First-principles data

With DFT-HSE06, we obtain for Cs2BaCd2Se4 (C2/m, #12) a formation enthalpy of -1.32 eV/atom. With DFT (LDA), we obtain for LaCuO3 (Pm-3m, #221) (under 4 GPa pressure) an electronic density of states near the Fermi level (within about 0.2 eV) of 0.211 states/eV per atom. With CHGNet 0.3.0 (machine-learned potential), we obtain for LaTaSbO6 (P312) a shear modulus (VRH average) of 26.58 GPa, a Young's modulus E in the Hill approximation of 74.17 GPa, an elastic stiffness coefficient c11 of 201.4 GPa, an elastic stiffness coefficient c12 of 137.8 GPa, an elastic stiffness coefficient c13 of 90.96 GPa and an elastic stiffness coefficient c33 of 111.5 GPa. Calculations on Cs2MoBr5I (I4mm, #107) with DFT-HSE06 (remark: doubtful: the run may have ended in a false, metastable or unconverged electronic or spin state) yield a calculated VBM–CBM gap of 0.00 eV. Calculations on A15 Nb3Si (-1.5% equibiaxial strain in (001)) with PET-OMat-S (machine-learned potential) yield a cell volume per atom of 16.6 Å³/atom. As measured, unstrained Nb3Si (Pm-3m) has a volume of 18.79 Å³/atom (diffraction). Calculations on Cu2InBSe4 (Fmm2) with DFT-HSE06 yield a strong optical absorption onset E_onset at 10 μm⁻¹ of 2.090 eV, a reflectance (589 nm) of 27.52 %, a refractive index at 589 nm of 3.125, a k (589 nm) of 0.478, a refractive index at 193 nm of 2.139 and a k (193 nm) of 1.742. Calculations on Ti2Re2S7Te (Pm, #6) (fixed W2Re2S7Te cell) with rVV10 yield a compression modulus of 51 GPa. With DFT-HSE06, we obtain for Mg2SiO4 (P-3m1, #164) a cell parameter a of 5.941 angstrom, a unit-cell edge length c of 4.775 angstrom, a calculated density of 3.201 g cm⁻³ and a ⟨dNN⟩ of 1.767 angstrom. Experiment gives Mg2SiO4 (forsterite, Pnma) a density of 3.22 g/cm³ (theoretical density). Calculations on Ni6IrCo (P4/mmm, #123) with OFR2 yield a magnetic moment per atom of 0.82 μB/atom. Calculations on Pd4Ag2Au3 (Immm, #71) with DFT-r2SCAN yield a cell volume per atom of 16.3 Å³/atom. With PET-MAD-S 1.6 (machine-learned potential), we obtain for ZrV2WN2 (I-4m2, #119) a cell volume per atom of 11.8 Å³/atom. Calculations on C14H10 (P21, #4) (under 1 GPa pressure) with r2SCAN+D3(BJ) yield a cell volume per atom of 8.8 Å³/atom. When C14H10 (P21) at ambient pressure is measured, the volume is 10.09 Å³/atom (diffraction). Calculations on Hf2Mn4Al3 (P-3m1, #164) (moments aligned ferromagnetically) with MS-B86bl yield a calculated VBM–CBM gap of 0.00 eV. Calculations on MoCuAl2 (P4/mmm, #123) (+2.4% equibiaxial strain in (100)) with WC yield an electronic density of states near the Fermi level (within about 0.2 eV) of 0.641 states/eV per atom and a mean magnitude of the group velocity on the Fermi surface of 3.478 10⁵ m/s. With GLLB-SC, we obtain for Cd4GeSiO8 (P2/m, #10) (+0.8% equibiaxial strain in (010)) a conduction-band effective mass of 0.23 m₀. Calculations on Cd2ZnSb2 (P3m1, #156) with PET-MAD-S 1.6 (machine-learned potential) yield an elastic stiffness coefficient c44 of 9.83 GPa, a polycrystalline Poisson's ratio ν (Hill average) of 0.366, a polycrystalline longitudinal sound velocity of 3.050 km/s, a polycrystalline transverse sound velocity of 1.400 km/s and a Debye temperature ΘD from the average sound velocity of 159.0 K. Calculations on Mg3TeSe2 (Immm, #71) (ε_biax = +2% in the (010) plane, all other strains zero) with WC yield a conduction-band effective mass of 0.25 m₀. Calculations on PbMnCdF6 (P312, #149) with PBEsol+U yield a magnetic moment per atom of 0.56 μB/atom. With PET-OMat-S (machine-learned potential), we obtain for Mn4Co2GaSi (P-4m2) a cell volume per atom of 11.5 Å³/atom. Calculations on Li3AgI4 (Amm2, #38) with DFT-r2SCAN yield a cell volume per atom of 33.6 Å³/atom. With DFT-HSE06, we obtain for Cs2CuBrCl6 (I4/mmm, #139) (+4.5% [001]/[100] shear strain) a calculated Eg^dir of 1.556 eV, a hole effective mass mh* harmonically averaged over directions of 1.018 m₀, a strain energy per atom of 0.060 meV per atom and a stress in shear of 0.066 GPa. Calculations on Pd2CuSn (P4/mmm, #123) with DFT-r2SCAN yield an electronic density of states near the Fermi level (within about 0.2 eV) of 0.399 states/eV per atom and a mean magnitude of the group velocity on the Fermi surface of 6.818 10⁵ m/s. With DFT-r2SCAN, we obtain for ScInTa2O8 (P2, #3) a calculated density of 7.524 g cm⁻³, a ⟨dNN⟩ of 1.961 angstrom, a cell parameter a of 4.836 angstrom, a b-axis lattice constant of 5.757 angstrom, a unit-cell edge length c of 5.151 angstrom and a conventional-cell β of 91.32 degrees. Calculations on LuNi2Si3 (I4/mmm, #139) with PET-OMat-S (machine-learned potential) yield a formation enthalpy of -0.70 eV/atom. Calculations on BaRhSO6 (P312, #149) with N12 yield an electronic density of states near the Fermi level (within about 0.2 eV) of 0.523 states/eV per atom, a spin polarisation of the electronic states near the Fermi level of -57.92 % and a max. atomic spin moment ms of 0.475 Bohr magnetons. With DFT (LDA), we obtain for MoPt3 (Pm-3m, #221) (+1.5% equibiaxial strain in (001)) a magnetic moment per atom of 0.00 μB/atom. Calculations on SrGeBr6 (Fm-3m, #225) with GW (G0W0@r2SCAN) yield a calculated Eg^dir of 2.702 eV. With DFT-r2SCAN, we obtain for LaGa2 (Fd-3m, #227) a compression modulus of 71 GPa. With B1WC, we obtain for MgGeAs2 (I-42d, #122) (under 0.5 GPa pressure) a cell volume per atom of 24.0 Å³/atom. Calculations on Li2MgTiS4 (I-4, #82) with DFT-r2SCAN yield a formation enthalpy of -1.54 eV/atom. Calculations on NbIrGa5 (P4/mmm, #123) with DFT-PBEsol yield an electronic density of states near the Fermi level (within about 0.2 eV) of 0.482 states/eV per atom. Calculations on ZrTiPd2Si2 (R3m, #160) (ε_biax = +2.4% in the (11-20) plane, all other strains zero) with DFT-PBEsol yield a hole effective mass mh* harmonically averaged over directions of 0.744 m₀, a median optical transition energy of 2.467 eV, a strain energy per atom of 20.57 meV per atom and a mean in-plane normal stress in the tension-positive convention of 7.599 GPa.